We ran DFT-PBE on the (100) surface of HfSiSe (P4/nmm) (7.1 Å film) and found that its specific surface energy is 1.6 J/m2.
When phase III Na2SO4 is calculated with LDA+U, the volume per atom is 12 Å3/atom. Measurements on Na2SO4 (Cmcm) find a volume of 12.57 Å³/atom (diffraction).